PET-OMat-S (machine-learned potential) predicts that rock salt SnSe [Fm-3m, #225] (ε_biax = +2% in the (001) plane) has a mean atomic volume of 28.8 Å^3/atom. In experiments on unstrained SnSe (Fm-3m), the volume is 27.27 Å³/atom (diffraction).
DFT-PBEsol predicts that SnSi2Ge3 [Imm2] has a transverse wave speed c_T in a polycrystalline solid of 3.185 km s⁻¹ and a θ_D^el of 367.1 K.
MACE-MPA-0 (machine-learned potential) gives MoGeSi [I4mm, #107] (-1.5% [001] uniaxial strain) a mean atomic volume of 14.3 Å^3/atom.
DFT-PBEsol gives PtPdSi2 [Pmc2_1, #26] (-1% [001] uniaxial strain) a mean atomic volume of 14.7 Å^3/atom.
DFT-PBEsol predicts that TaNbW2Mo2 [Amm2] (-2% uniaxial strain along [010]) has a mean atomic volume of 16.0 Å^3/atom.
SevenNet-l3i5 (machine-learned potential) predicts that ZnSiN2 [P3m1, #156] has a mean atomic volume of 10.8 Å^3/atom.
DFT-PBEsol predicts that half-Heusler TiCoSb [F-43m, #216] (-2.4% [110] uniaxial strain) (remark: without LO-TO splitting) has a highest phonon wavenumber at q = 0 (without LO–TO splitting) of 276 cm^-1. When unstrained TiCoSb (half-Heusler, F-43m) is measured, the highest zone-centre phonon is 264 cm⁻¹ (300 K, Raman spectroscopy).
WC predicts that Hf2TiMoSi4 [Pm, #6] (remark: doubtful: it includes the strain energy of another functional's geometry) has a ΔE_f of -0.68 eV per atom.
DFT-PBE predicts that ordered Sn0.5Si0.5O2 [F-43m, #216] has an electron effective mass m* of 0.47 mₑ.
PBE+U predicts that Gd2Fe17C [C2/m, #12] has a mean atomic volume of 13.2 Å^3/atom.
EAM (force field) predicts that Fe6Co5Ni [Cmmm, #65] (ε_biax = +0.5% in the (001) plane) has a strain energy of 0.208 meV/atom and an avg. in-plane stress (+ = tension) of 0.587 GPa.
rev-vdW-DF2 predicts that RuO4 [C2/c, #15] (ε_biax = -1.5% in the (100) plane) has a mean atomic volume of 15.0 Å^3/atom.
DFT-PBEsol predicts that half-Heusler ScNiBi [F-43m] has a mean atomic volume of 19.5 Å^3/atom.
DFT-PBE predicts that NbP [P-6m2, #187] (ε_biax = +1.5% in the (0001) plane) has a mean atomic volume of 16.4 Å^3/atom.
r²SCAN+D3(BJ) gives HfZrSe2Te2 [P-3m1] (-1.5% biaxial strain in the (0001) plane) a mean atomic volume of 27.3 Å^3/atom.
MACE-MPA-0 (machine-learned potential) predicts that ZrTa5N6 [C2/m, #12] (remark: without LO-TO splitting) has a highest phonon wavenumber at q = 0 (without LO–TO splitting) of 573 cm^-1.